Calculated properties

We ran MACE-MPA-0+D3(BJ) (machine-learned potential) on B1 BaS and found that its bulk modulus is 46 GPa. Experimentally, it has a bulk modulus of 55.1 GPa (powder, isothermal, pressure derivative assumed 5.5, static compression).

We ran PBEsol on zinc-blende BP [F-43m] and found that its bulk modulus is 169 GPa. When it is measured, the bulk modulus is 170 GPa (zincblende).

We ran PBEsol on O3-CoNaO₂ and found that its bulk modulus is 154 GPa.

We ran PET-MAD-S 1.6 (machine-learned potential) on W₂BSi [#187] and found that its bulk modulus is 242 GPa.

When Cu₂Li [#191] is calculated with PET-OMat-S (machine-learned potential), the bulk modulus is 82 GPa.

When ordered Hf₀.₅Ti₀.₅B [#123] is calculated with PET-OMat-S (machine-learned potential), the bulk modulus is 178 GPa.

We ran PET-OMAD-S (machine-learned potential) on 3C-GaP and found that its bulk modulus is 78 GPa. In experiments on it, the bulk modulus is 88.7 GPa (zincblende).

We ran PBEsol on Sc₄S₃N [#221] and found that its bulk modulus is 127 GPa.

When ZnLa [#221] (at the lattice parameters of YZn) is calculated with PBEsol, the bulk modulus is 89 GPa.

When AgAl₃ [#123] (at the lattice parameters of Ru₃Ag) is calculated with r2SCAN, the bulk modulus is 163 GPa.

We ran PBEsol on 3C-SiC and found that its bulk modulus is 222 GPa. In experiments on SiC (F-43m), the bulk modulus is 220 GPa (β).

We ran PBEsol on GaIn₂P₃ [#119] and found that its bulk modulus is 72 GPa.

We ran r2SCAN on LiLu [#221] (at the lattice parameters of LuAu) and found that its bulk modulus is 48 GPa.

We ran PET-OMat-S (machine-learned potential) on Si3NbN4 [Pm-3m] and found that its bulk modulus is 171 GPa.

We ran PBEsol on TiSi3C4 [P3m1] and found that its bulk modulus is 204 GPa.

We ran PBEsol on ordered GaP₀.₅Sb₀.₅ [#115] and found that its bulk modulus is 64 GPa.

When Ga₂Al₂Sr [#164] is calculated with PBE, the bulk modulus is 43 GPa.

When CsCl-type CsBr [#221] (at 4 GPa) is calculated with PBEsol, the bulk modulus is 35 GPa. Measurements on CsBr (cesium chloride, Pm-3m) at ambient pressure find a bulk modulus of 15.93 GPa (single crystal, from stiffness constants).

We ran r2SCAN on NbZr₂HfN₄ [#119] and found that its bulk modulus is 280 GPa.

When TiLuH₄ [#123] is calculated with PBEsol, the bulk modulus is 119 GPa.

When L12 Pt3Sn [Pm-3m] (at 6 GPa) is calculated with PBEsol, the bulk modulus is 263 GPa.

When WN [#194] is calculated with PBEsol, the bulk modulus is 393 GPa. Experimentally, WN (P-6m2) has a bulk modulus of 383 GPa.

We ran PBE on rock-salt ScAs and found that its bulk modulus is 86 GPa.

We ran PET-OMAD-S (machine-learned potential) on ordered In₀.₇₅Al₀.₂₅P [#156] and found that its bulk modulus is 69 GPa.